First-principles data

Crystal  Symmetry  Case  lab value  Functional  Remark  Result
BiSb3STe2Se3  Cm  -  -  PBE+D3  doubtful: it includes the strain energy of another functional's geometry  E_form -0.17 eV per atom
GaBN2  P3m1  (11-20) surface, 4.3 Å film  -  r²SCAN+rVV10  doubtful: it includes the strain energy of another functional's geometry  E_surf 1.40 J/m^2
TiVS4  P-3m1  neutral vanadium vacancy, -2.4% biaxial strain in the (0001) plane, 24-atom supercell  -  r²SCAN+rVV10  -  average DOS within approximately ±0.4 eV of the Fermi level 0.382 states/eV per atom
AlTaO4  I41md  Zn substituting for Al, 1 in 6  -  DFT (PBE)  -  unit-cell edge length a 6.577 Å; c-axis lattice parameter 5.999 Å; ⟨d⟩ from the doped site to its 6 NNs 2.097 Å; change in cell volume per atom 1.964 %
sulvanite-type copper tantalum sulfide  -  antimony-on-sulfur substitution, substituted fraction x = 1/16  -  DFT (PBE)  doubtful  total spin magnetic moment of the cell 0.248 μB; largest atomic spin magnetic moment 0.031 μB
Sr2PbO4  Pbam  neutral Sr vacancy, 28-atom cell  -  DFT (PBEsol)  -  total spin magnetic moment of the cell 2 μB; largest atomic spin magnetic moment 0.284 μB
sodium lutetium sulfide  R-3m  potassium-on-sodium substitution, substituted fraction x = 1/7  -  PET-OMAD-S (machine-learned potential)  -  substitution energy E_sub 0.05 eV
AuAg9In2  Cmmm  -  -  r2SCAN meta-GGA  -  E_form -0.05 eV per atom
ScIn3O6  R3  -  -  DFT (PBEsol)  -  modulus of rigidity (Hill average) 66.45 GPa; Hill Young's modulus E_H 176.5 GPa; elastic constant C11 287.4 GPa; elastic constant C12 152.1 GPa; elastic constant C13 117.0 GPa; elastic constant C33 219.2 GPa
(11-20)-oriented CdHgSTe surface  P3m1  6.6 Å thick film  -  DFT (PBEsol)  -  CBM depth below vacuum 4.22 eV
zinc-blende ZnSe  F-43m  (110) surface, 10.0 Å film  surface energy = 0.6 J/m² ((110) face, fracture energy, fracture experiments)  SevenNet-l3i5 (machine-learned potential)  -  E_surf 0.37 J/m^2
(001)-oriented PtNi2 surface  Immm  15.5 Å thick film  -  r2SCAN meta-GGA  -  work function 4.36 eV
rutile MoO2  P42/mnm  (001) surface, 6.7 Å film  -  DFT (PBEsol)  -  average DOS within approximately ±0.2 eV of the Fermi level 0.240 states/eV per atom
Hf2ZrS6  C2/m  ultrathin sheet, 1-layer-thick film  -  HSE06@PBE  -  computed direct gap E_g,dir 2.278 eV
SrBi2O6  P-31m  -  volume = 15.77 Å³/atom (diffraction)  r2SCAN meta-GGA  -  volume per atom 16.0 A^3/atom
MgAl2N2  R-3m  (11-20) surface, 9.1 Å film  -  DFT (PBE)  -  E_surf 1.78 J/m^2
tantalum(V) oxide  Cmmm  -  Ta2O5 (Pmmm): volume = 12.73 Å³/atom (diffraction)  DFT (PBEsol)  -  volume per atom 13.8 A^3/atom
yttrium orthoscandate  P21/m  -  -  HSE06 hybrid DFT  -  computed direct gap E_g,dir 5.777 eV
ZrWC  P3m1  -  -  DFT (PBEsol)  -  average DOS within approximately ±0.2 eV of the Fermi level 0.570 states/eV per atom; Fermi-surface average of v_F 2.092 10⁵ m/s; modulus of rigidity (Hill average) 68.45 GPa; Hill Young's modulus E_H 186.9 GPa; elastic constant C11 398.2 GPa; elastic constant C12 157.3 GPa
Mg2SnZn3S3Se3  P31m  (10-10) surface, 12.1 Å film  -  HSE06@PBE  -  computed bandgap energy 2.16 eV
scheelite-type strontium tungsten oxide  -  nitrogen-on-oxygen substitution, 12.5% N doping  -  DFT (PBEsol)  -  total spin magnetic moment of the cell 1 μB; largest atomic spin magnetic moment 0.469 μB
lanthanum oxide iodide  P4/nmm  neutral oxygen vacancy, pure-element reservoirs, 24-atom supercell  -  DFT (PBE)  doubtful: it includes the strain energy of another functional's geometry  defect formation energy 6.44 eV
(100)-oriented cubic germanium monotelluride surface  Fm-3m  12.0 Å thick film  -  rVV10  doubtful: the cells may differ in a second way, such as a distortion that only some of them made, so their differences needn't come from the stated change  IP 4.29 eV
Ti4Al3Si5  Cm  -  -  AM05  -  average DOS within approximately ±0.4 eV of the Fermi level 0.438 states/eV per atom